DFT results

HSE predicts that Al₈GaIn₃Y₄ (I4/mmm) has a mean atomic volume of 20.4 Å3/atom.
r²SCAN predicts that CHfN₂Zr₃ (C2) has a mean atomic volume of 14.0 Å3/atom.
r²SCAN gives MnPd₈V₂ (C2/m) a mean atomic volume of 14.7 Å3/atom.
PET-OMat-S (machine-learned potential) gives L12 FePd3 (Pm-3m) a mean atomic volume of 14.7 Å3/atom.
GGA-PBEsol gives Sm2Ti2O5S2 (I4/mmm) a mean atomic volume of 14.9 Å3/atom. Experiment gives it a volume of 15.22 Å³/atom (diffraction).
PET-OMat-S (machine-learned potential) gives Ag₂CeIn Heusler compound a mean atomic volume of 22.7 Å3/atom. Experiment gives it a volume of 22.45 Å³/atom (diffraction).
r2SCAN+rVV10 gives Co₃Ti₄W (P4/mmm) a mean atomic volume of 13.6 Å3/atom.
SevenNet-0 (machine-learned potential) gives Ge₃Ni₄Si₃Sn₂Sr₄ (Cm) a mean atomic volume of 20.7 Å3/atom.
GGA-PBEsol predicts that C₂OSZr₄ (C2/m) has a mean atomic volume of 13.7 Å3/atom.
r²SCAN predicts that Na2NiSe2 (Cmc21) has a mean atomic volume of 21.2 Å3/atom.
CAM-B3LYP predicts that MgCdSn2O6 (R3) has a mean atomic volume of 12.1 Å3/atom.
PET-OMat-S (machine-learned potential) predicts that chalcopyrite silver aluminum selenide has a mean atomic volume of 25.3 Å3/atom. Experimentally, it has a volume of 23.83 Å³/atom (diffraction).
MACE-MPA-0 (machine-learned potential) predicts that CSc₄Si₂ (Fmmm) has a mean atomic volume of 18.6 Å3/atom.
r²SCAN gives Bi₂OSr₄ (I4mm) a mean atomic volume of 31.8 Å3/atom.
GGA-PBEsol predicts that CGe₃Si₄ (Cm) has a mean atomic volume of 18.1 Å3/atom.
MACE-MPA-0 (machine-learned potential) gives Cu2HfS2Se (C2/m) a mean atomic volume of 20.4 Å3/atom.
r²SCAN predicts that AgGaMg₂Se₄ (I-42m) has a mean atomic volume of 25.6 Å3/atom.
HSE predicts that AlSbTeZn (R3m) has a mean atomic volume of 29.2 Å3/atom.
rigid-ion Morse (force field) gives tetragonal strontium zirconate a mean atomic volume of 14.1 Å3/atom. Measurements on SrZrO3 (Pnma) find a volume of 13.79 Å³/atom (diffraction).
PET-OMat-S+D3(BJ) (machine-learned potential) predicts that ordered HgSe₀.₅S₀.₅ (P2₁/m) has a mean atomic volume of 25.4 Å3/atom.
GGA-PBEsol gives La4PdPt7Ag2Ga6 (I-42m) a mean atomic volume of 19.3 Å3/atom.
GGA-PBEsol predicts that AgNi₂Zr₂ (P4/mbm) has a mean atomic volume of 16.1 Å3/atom.
GGA-PBEsol gives Ca₂LaZn₃ (P4/mmm) a mean atomic volume of 24.1 Å3/atom.
MACE-MPA-0+D3(BJ) (machine-learned potential) gives palladium tetrafluoride (PdF₄) (Fdd2) a mean atomic volume of 13.5 Å3/atom. Measurements on it find a volume of 12.57 Å³/atom (diffraction).